Calculated properties

According to GGA-PBE, BNbC2 (space group P3m1) has an atomic volume of 10.3 Å³ per atom. According to TPSS, FeCo2NiB2 (space group Fmm2) ((100) biaxial strain, ε = -3%) has an atomic volume of 8.4 Å³ per atom. According to GGA-PBEsol, LiGaS2 (space group Fdd2) has an atomic volume of 20.1 Å³ per atom. Experiment gives LiGaS2 (Pna21) a volume of 20.01 Å³/atom (diffraction). According to GGA-PBEsol, SnGe (space group F222) (-2.4% biaxial strain in the (100) plane) has an atomic volume of 22.1 Å³ per atom. At the GGA-PBEsol level, C15 HfNi2 shows an atomic volume of 13.3 Å³ per atom. When it is measured, the volume is 13.72 Å³/atom (diffraction). According to DFT-LDA, K3InCl6 (space group Fm-3m) has an atomic volume of 29.5 Å³ per atom. Measurements on K3InCl6 (P21/c) find a volume of 27.65 Å³/atom (295 K, diffraction). According to GGA-PBEsol, Pt2AgIn (space group P4/mmm) has an atomic volume of 16.3 Å³ per atom. According to PET-OMat-S (machine-learned potential), ZnS (zinc monosulfide) (space group P3m1) has an atomic volume of 20.2 Å³ per atom. When ZnS (P63mc) is measured, the volume is 19.81 Å³/atom (diffraction). At the DFT-LDA level, Ni4NbGe3 (space group Pm) shows an atomic volume of 12.7 Å³ per atom. At the PBE+D3(BJ) level, Hf3TiTe8 (space group P2/m) (+0.75% biaxial strain in the (001) plane) shows an atomic volume of 27.9 Å³ per atom. According to PET-MAD-S 1.6 (machine-learned potential), Ba2Ta2O7 (space group Fd-3m) has an atomic volume of 14.8 Å³ per atom. According to PET-OMAD-S (machine-learned potential), cubic perovskite caesium lead fluoride ((001) biaxial strain, ε = -1.5%) has an atomic volume of 21.8 Å³ per atom. When unstrained CsPbF3 (Pm-3m) is measured, the volume is 22.12 Å³/atom (diffraction). At the r2SCAN meta-GGA level, C40 CrSi2 (space group P6222) shows an atomic volume of 11.6 Å³ per atom. As measured, it has a volume of 12.02 Å³/atom (diffraction). According to PBEsol+D3(BJ), Ga2AlAs3 (space group P63mc) has an atomic volume of 22.1 Å³ per atom. At the r2SCAN meta-GGA level, CO2 (carbon dioxide) (space group P6222) (at 9 GPa) shows an atomic volume of 7.8 Å³ per atom. Measurements on CO2 (Pa-3) at ambient pressure find a volume of 14.82 Å³/atom (150 K, diffraction). At the r2SCAN meta-GGA level, ordered Na0.8Li0.2F (space group I4/mmm) ((001) biaxial strain, ε = +1%) shows an atomic volume of 11.6 Å³ per atom. According to GGA-PBE, Cu6InBi (space group Pmm2) ((001) biaxial strain, ε = -1.5%) has an atomic volume of 15.5 Å³ per atom. According to SevenNet-l3i5 (machine-learned potential), Ti3Mn3Sn2 (space group P-6m2) (-0.5% uniaxial strain along [0001]) has an atomic volume of 16.0 Å³ per atom. At the GGA-PBEsol level, TaNbN2 (space group P-6) (+2% uniaxial strain along [0001]) shows an atomic volume of 11.3 Å³ per atom. At the PET-OMAD-S (machine-learned potential) level, ordered IrGe0.5Si0.5 (space group Pmn21) (under uniaxial strain of -3% in the [100] direction) shows an atomic volume of 14.6 Å³ per atom. At the GGA-PBE level, Fe2CoGa (space group P4/mmm) shows an atomic volume of 12.0 Å³ per atom. In experiments on Fe2CoGa (Fm-3m), the volume is 11.99 Å³/atom (diffraction). At the PET-OMAD-S (machine-learned potential) level, ZnSnN2 (space group R3m) (-1% biaxial strain in the (0001) plane) shows an atomic volume of 13.3 Å³ per atom. According to MEAM (force field), Co2Cu (space group P-3m1) ((0001) biaxial strain, ε = -1%) has an atomic volume of 11.3 Å³ per atom. According to PET-OMat-S (machine-learned potential), CrFeAlSb (space group P21) (under uniaxial strain of +2% in the [001] direction) has an atomic volume of 15.2 Å³ per atom. At the GGA-PBEsol level, In2GaAl2As5 (space group R3m) shows an atomic volume of 24.9 Å³ per atom. According to GGA-PBEsol, SiGe (space group R3m) has an atomic volume of 21.3 Å³ per atom. According to PET-MAD-S 1.6+D3(BJ) (machine-learned potential), Ga2TeSe (space group P3m1) has an atomic volume of 27.3 Å³ per atom. At the GGA-PBEsol level, MgZnSiO4 (space group Imma) (under uniaxial strain of +2.4% in the [010] direction) shows an atomic volume of 9.7 Å³ per atom. At the PET-MAD-S 1.6 (machine-learned potential) level, Y5Al2N7 (space group R-3m) shows an atomic volume of 12.8 Å³ per atom. At the PBE+D3(BJ) level, W3MoSe4Te4 (space group Cm) ((100) biaxial strain, ε = +1.6%) shows an atomic volume of 22.5 Å³ per atom. At the PET-MAD-S 1.6 (machine-learned potential) level, Ca3CdF8 (space group Pm-3m) shows an atomic volume of 13.4 Å³ per atom. According to PET-OMat-S (machine-learned potential), TaVN2 (space group P3m1) has an atomic volume of 12.1 Å³ per atom.